DFT results

compound; symmetry; case; functional; remark; result; measured
ScAl5N6; Cm, monoclinic; neutral point defect Va(N) (site 1 of 6), 36-atom cell, from the pure elements; r²SCAN; doubtful: it includes the strain energy of another functional's geometry; defect formation energy 5.65 eV; -
BaCd2SbBi; P3m1; (11-20) surface, 4.9 Å film; revPBE; -; E_vac − E_VBM 3.78 eV; -
rock salt YN; -; -; PET-OMAD-S (machine-learned potential); -; V/N 14.3 Å³ per atom; volume = 14.50 Å³/atom (diffraction)
PbGe (11-20); R-3m, rhombohedral; 3.4 Å film; PBE; doubtful; DOS near E_F (about ±0.2 eV) 0.605 states/eV per atom; -
YCu; Pm-3m; (110) surface, 14.7 Å film; PBE; -; calculated band gap E_g 0.00 eV; bulk YCu (B2 (CsCl type), Pm-3m): band gap = 0 eV (a metal, no gap)
rock salt HfC; -; neutral point defect Va(Hf), 32-atom cell; LDA; -; DOS near E_F (about ±0.4 eV) 0.247 states/eV per atom; -
ZrOS; P213; Se substituting for S, 1 in 8; WC; doubtful: it includes the strain energy of another functional's geometry; energy of substitution 0.58 eV; -
trigonal Te (0001); P3_121, trigonal; 11.9 Å film; PBE; -; "mean nearest-neighbor separation 3.112 Å; slab thickness between the outermost nuclei 9.345 Å; shortest interatomic contact 3.111 Å"; -
HfTiSi4 (010); Amm2, orthorhombic; 5.4 Å film; RPBE; -; calculated band gap E_g 0.00 eV; -
PdNi3Ge2Si2; Pm, monoclinic; -; WC; -; DOS near E_F (about ±0.4 eV) 0.318 states/eV per atom; -
WSSe; R3m; sheet, 3 layers; PBE; doubtful; E_vac − E_VBM 5.63 eV; -
1T-SnSSe; -; isolated sheet, 2 layers; PBE0@PBE; -; calculated band gap E_g 2.15 eV; SnSSe (alloy, P-3m1): band gap = 1.59 eV (nanostructure, diffuse reflectance)
BeZnSe2 (11-20); P3m1, trigonal; 5.8 Å film; GLLB-SC; -; calculated band gap E_g 4.27 eV; -
K2HgO2; I4/mmm; -; SevenNet-l3i5 (machine-learned potential); -; formation energy -1.09 eV per atom; -
Zn3SSeTe; P3m1; -; MACE-MPA-0 (machine-learned potential); -; "polycrystalline shear modulus in the Voigt-Reuss-Hill approximation 22.03 GPa; Young's modulus E in the Hill approximation 57.59 GPa; C11 84.28 GPa; C12 33.55 GPa; C13 27.88 GPa; C33 101.1 GPa"; -
TiIn3; Imm2, orthorhombic; -; PBEsol; -; "DOS near E_F (about ±0.4 eV) 0.547 states/eV per atom; intraband plasma frequency ω_p (isotropic average) 4.164 eV; bulk resistivity × MFP, directional mean 18.91 10⁻¹⁶ Ω m²; alloy formation energy referenced to the P63/mmc phases of titanium and indium -80.14 meV/atom"; -
MoAlB MAB phase (001); Cmcm, orthorhombic; 6.2 Å film; LDA; -; DOS near E_F (about ±0.2 eV) 0.688 states/eV per atom; -
In5Al2GaTe8; C2, monoclinic; -; r²SCAN; -; formation energy -0.41 eV per atom; -
CdSnP2 (11-20); R3m, rhombohedral; 4.2 Å film; PBEsol+D3(BJ); -; E_vac − E_VBM 5.56 eV; -
Ga4SeS3; P3m1; neutral S vacancy (site 2 of 3), 32-atom cell; PBE0@PBE; -; "calculated widest DOS gap near the Fermi level E_F 1.562 eV; calculated E_gap (HOMO-LUMO) 1.562 eV"; -
B2 CoGa (110); -; 6.1 Å film; PBEsol; doubtful: it includes the strain energy of another functional's geometry; specific surface energy 1.85 J m-2; -
AgP2BiSe6; R-3, rhombohedral; isolated sheet, 3 layers; r2SCAN+rVV10; -; energy of cleavage 0.28 J m-2; -
NiCuSi; F-43m, cubic; -; PBE; doubtful: it includes the strain energy of another functional's geometry; formation energy -0.08 eV per atom; -
AlN (11-20); -; 9.4 Å film; PBE; -; E_vac − E_VBM 5.82 eV; AlN (P63mc): ionisation energy = 9.5 eV (air-exposed epitaxial film, unchanged after sputter and anneal, synchrotron ARUPS)
Sn3CSi12; P3m1, trigonal; -; PET-OMat-S (machine-learned potential); -; B_0 78 GPa; -
W2SeTe3; Pmm2, orthorhombic; -; rev-vdW-DF2; -; "density ρ 9.443 g/cm^3; mean nearest-neighbor separation 2.672 Å; a-axis length 3.477 Å; unit-cell edge length b 13.94 Å; c-axis length 6.020 Å; average distance d_avg from W to the 6 nearest atoms 2.690 Å"; -
rhombohedral NaNbO3 (11-20); R3c, rhombohedral; 5.5 Å film; PBE; -; E_vac − E_VBM 5.74 eV; -
WMoO6; P2_1, monoclinic; -; r²SCAN; -; calculated band gap E_g 1.72 eV; -
CdZrCSe; P3m1, trigonal; -; PBE; -; "a-axis length 4.033 Å; c-axis length 6.618 Å"; -
TiVO4; Cmmm; neutral B interstitial, 24-atom cell; LDA; -; largest displacement magnitude among host-lattice atoms 0.344 Å; -
polar orthorhombic HfO2 (100); Pca2_1, orthorhombic; 7.9 Å film; PW91; -; E_vac − E_VBM 7.00 eV; -
argutite (GeO2); -; -; PBEsol; -; V/N 9.5 Å³ per atom; volume = 9.26 Å³/atom (diffraction)